{"formula": "orthorhombic As1 Ga6 P5", "sg": "No. 25", "case": "under biaxial strain of +1.6% in the (100) plane", "xc": "GGA-PBE", "calculated band gap [eV]": 0.94}
{"formula": "monoclinic iron phosphorus trisulfide (FePS3)", "sg": "No. 12", "case": "under biaxial strain of +2.4% in the (001) plane", "xc": "HSE", "remark": "not the ground state", "calculated band gap [eV]": 2.67}
{"formula": "monoclinic Ge1 Hf1 Si1 Zr1", "sg": "No. 6", "case": "under biaxial strain of +1% in the (001) plane", "xc": "LAK", "calculated band gap [eV]": 0.00}
{"formula": "trigonal Al1 Ga1 In1 P3", "sg": "No. 156", "case": "under biaxial strain of +1% in the (0001) plane", "xc": "HSE06@PBE", "calculated band gap [eV]": 1.85}
{"formula": "PdNi3", "sg": "Fm-3m", "xc": "GGA-PBEsol", "calculated band gap [eV]": 0.00}
{"formula": "tetragonal Cd1 Cu2 O4 W1", "sg": "No. 107", "xc": "GGA-PBEsol", "calculated band gap [eV]": 0.42}
{"formula": "ZnTeO4", "sg": "P2/c", "xc": "GGA-PBE", "calculated band gap [eV]": 0.64}
{"formula": "TiWCB", "sg": "R3m", "xc": "RPBE", "calculated band gap [eV]": 0.00}
{"formula": "Al4HfTiO10", "sg": "Amm2", "xc": "r²SCAN", "calculated band gap [eV]": 3.60}
{"formula": "Zr2S3Se", "case": "sheet", "xc": "DFT-LDA", "calculated band gap [eV]": 0.88}
{"formula": "cubic La1 Mg1 Os1 Y1", "sg": "No. 216", "case": "fixed LuYOsMg cell", "xc": "GGA-PBEsol", "calculated band gap [eV]": 0.00}
{"formula": "trigonal Se1 Te1 W1", "sg": "No. 156", "case": "under biaxial strain of -1.2% in the (0001) plane", "xc": "rev-vdW-DF2", "calculated band gap [eV]": 0.46}
{"formula": "löllingite-type ruthenium diarsenide", "case": "under an applied pressure of 8 GPa", "xc": "HSEsol", "calculated band gap [eV]": 1.09, "expt.": "RuAs2 (Pnnm) at ambient pressure: optical gap 0.8 eV (powder, 295 K, approximate, diffuse reflectance)"}
{"formula": "Pt3 S1 Se2 Te3", "case": "isolated sheet", "xc": "HSE", "calculated band gap [eV]": 0.00}
{"formula": "orthorhombic Al1 Ga3 N3 Sb1", "sg": "No. 25", "xc": "WC", "calculated band gap [eV]": 0.00}
{"formula": "Ba2SrSn3O9", "sg": "P2/m", "case": "on the lattice of Ba2SrTi3O9", "xc": "r²SCAN", "calculated band gap [eV]": 3.00}
{"formula": "orthorhombic nickel digermanide (NiGe2)", "sg": "No. 64", "xc": "DFT-LDA", "calculated band gap [eV]": 0.00}
{"formula": "trigonal Mo1 S6 Se2 W3", "sg": "No. 156", "case": "ε_[11-20] = +3%, uniaxial", "xc": "DFT-LDA", "calculated band gap [eV]": 0.46}
{"formula": "quartz-type germanium dioxide", "xc": "GGA-PBEsol", "calculated band gap [eV]": 3.00, "expt.": "band gap 6.6 eV (hexagonal, quartz type)"}
{"formula": "rhombohedral magnesium germanium nitride (MgGeN2)", "sg": "No. 160", "xc": "DFT-LDA", "calculated band gap [eV]": 0.41, "expt.": "MgGeN2 (Pna21): band gap 4.28 eV (film, optical transmittance)"}
{"formula": "cubic C4 Si1 Sn3", "sg": "No. 215", "case": "under biaxial strain of +1% in the (001) plane", "xc": "GGA-PBEsol", "calculated band gap [eV]": 1.53}
{"formula": "orthorhombic Fe2 Mn1", "sg": "No. 69", "xc": "GGA-PBE", "calculated band gap [eV]": 0.00}
{"formula": "tetragonal Ca2 O6 Ti1 Zr1", "sg": "No. 87", "xc": "r²SCAN", "calculated band gap [eV]": 3.37}
{"formula": "trigonal Al1 In1 N2", "sg": "No. 156", "xc": "DFT-LDA", "calculated band gap [eV]": 1.07, "expt.": "Al0.5In0.5N (alloy, wurtzite, P63mc): optical gap 2.56 eV (film, sputtered on sapphire, degenerate n-type 10^20-10^21 cm-3, Burstein-Moss shifted)"}